Formula  Space group  System  Method  Result  experiment
bct In  -  Au_{In} center, 1 in 32  rev-vdW-DF2  electronic DOS in a window of about ±0.4 eV centered on the Fermi energy 0.429 states/eV per atom  -
Y5AgZn2  No. 69  Cd_{Zn} center, 1 in 8  DFT-LDA  electronic DOS in a window of about ±0.4 eV centered on the Fermi energy 1.208 states/eV per atom  -
Sr2ZnGa4Ge3  No. 115  -  r2SCAN meta-GGA  electronic DOS in a window of about ±0.4 eV centered on the Fermi energy 0.251 states/eV per atom  -
Ta2N  P-31m  O substituting for N (site 2 of 2), 11.1% O  DFT (PBEsol)  electronic DOS in a window of about ±0.4 eV centered on the Fermi energy 0.419 states/eV per atom  -
La2NbIr4Ge3  No. 115  neutral V_{La} center, 30-atom cell  r2SCAN meta-GGA  electronic DOS in a window of about ±0.4 eV centered on the Fermi energy 0.593 states/eV per atom  -
YNi3  No. 12  -  HSE06 hybrid DFT  electronic DOS in a window of about ±0.4 eV centered on the Fermi energy 0.307 states/eV per atom; spin polarization ratio near the Fermi energy 18.07 %; largest local spin magnetic moment μ_spin 0.760 Bohr magnetons  YNi3 (R-3m): ordered moment = 0.073 μB (for Ni, neutron diffraction)
Hf2Cu3Ga  No. 69  -  optB88-vdW  electronic DOS in a window of about ±0.4 eV centered on the Fermi energy 0.687 states/eV per atom  -
β1-Cu3Al  Fm-3m  Mg substituting for Al, 1 in 8  HSE06 hybrid DFT  electronic DOS in a window of about ±0.4 eV centered on the Fermi energy 0.223 states/eV per atom  -
ScCoFeSi2  No. 119  Mn_{Fe} center, 1 in 5  DFT (PBEsol)  electronic DOS in a window of about ±0.4 eV centered on the Fermi energy 0.654 states/eV per atom; spin polarization ratio near the Fermi energy -7.41 %; net spin magnetization integrated over the cell 1.801 Bohr magnetons; largest local spin magnetic moment μ_spin 1.772 Bohr magnetons  -
TaWCr4  No. 216  neutral V_{Ta} center, 24-atom cell  SCAN+rVV10  electronic DOS in a window of about ±0.4 eV centered on the Fermi energy 0.835 states/eV per atom  -
Y8Si5As  No. 82  neutral As_{Si} center (site 1 of 2), 28-atom cell  r2SCAN meta-GGA  electronic DOS in a window of about ±0.4 eV centered on the Fermi energy 0.625 states/eV per atom  -
La3Pt9ZnB2  No. 164  C_{B} center, 1 in 4  DFT (PBEsol)  electronic DOS in a window of about ±0.4 eV centered on the Fermi energy 0.250 states/eV per atom  -
MnRh2Ga  No. 225  Cu_{Mn} center, 1 in 8  DFT (PBEsol)  electronic DOS in a window of about ±0.4 eV centered on the Fermi energy 0.629 states/eV per atom; spin polarization ratio near the Fermi energy 62.43 %; net spin magnetization integrated over the cell 29.1 Bohr magnetons; largest local spin magnetic moment μ_spin 3.498 Bohr magnetons  -
ZnVAlO4  No. 74  Mg_{V} center, 1 in 4  r2SCAN+rVV10  electronic DOS in a window of about ±0.4 eV centered on the Fermi energy 0.189 states/eV per atom; spin polarization ratio near the Fermi energy 100 %; net spin magnetization integrated over the cell 5 Bohr magnetons; largest local spin magnetic moment μ_spin 1.597 Bohr magnetons  -
TiF  -  sheet  r2SCAN meta-GGA  electronic DOS in a window of about ±0.4 eV centered on the Fermi energy 0.408 states/eV per atom  -
Sr2Rh4NiSb3  C222  -  HISS  electronic DOS in a window of about ±0.4 eV centered on the Fermi energy 0.432 states/eV per atom; largest local spin magnetic moment μ_spin 0.960 Bohr magnetons  -